Relaxed structures from a DFT study of interstitial Ti in GaP (F-43m)

They can include metastable forms and reference structures, such as a clean host or a free molecule. Learned potentials proposed many of the starting structures, and made any amorphous part.

A periodic cell (Ga27P27Ti, charge +2, atomic moments summing to 1.4 μB), relaxed in r2SCAN:
55
Lattice="-8.178 0 8.178 0 8.178 8.178 -8.178 8.178 0" pbc="T T T"
Ga -2.702 2.716 0.049
Ga -0.073 0.112 0.073
Ga -5.506 5.481 0.145
Ga -2.675 0.111 2.678
Ga -0.048 2.72 2.695
Ga -8.186 5.473 2.747
Ga -5.472 8.172 2.748
Ga -5.462 2.743 2.752
Ga -2.751 5.451 2.752
P -4.105 4.094 4.108
P -6.823 6.817 4.107
P -9.535 9.569 4.123
Ga -10.787 5.477 5.428
Ga -5.465 0.1 5.467
Ga -8.177 2.74 5.469
Ga -2.749 2.743 5.463
Ga -5.463 5.459 5.465
Ga -0.147 5.476 5.506
Ga -8.183 8.175 5.455
Ga -2.747 8.172 5.473
Ga -5.469 10.772 5.466
P -6.821 4.094 6.824
P -9.537 6.831 6.839
P -4.105 6.817 6.828
P -12.265 9.55 6.84
P -6.842 9.519 6.846
P -9.579 12.252 6.857
Ga -5.467 2.739 8.177
Ga -8.178 5.451 8.179
Ga -2.745 5.474 8.19
Ga -10.913 8.184 8.193
Ga -5.455 8.175 8.186
Ga -8.192 10.904 8.194
P -6.839 6.831 9.541
P -4.122 9.567 9.541
P -12.256 12.249 9.532
P -9.555 4.12 9.553
P -12.266 6.831 9.569
P -9.553 9.543 9.553
P -14.981 9.563 9.57
P -6.851 12.253 9.579
P -9.55 15 9.555
Ga -5.42 5.481 10.788
Ga -8.193 8.186 10.913
Ga -10.913 10.902 10.915
P -12.209 15.018 12.215
P -9.567 6.832 12.267
P -12.266 9.522 12.268
P -6.839 9.55 12.269
P -15.01 12.247 12.284
P -9.53 12.251 12.259
Ti -13.644 13.659 13.645
P -9.57 9.565 14.982
P -12.279 12.25 15.007
P -15.076 15.014 15.077
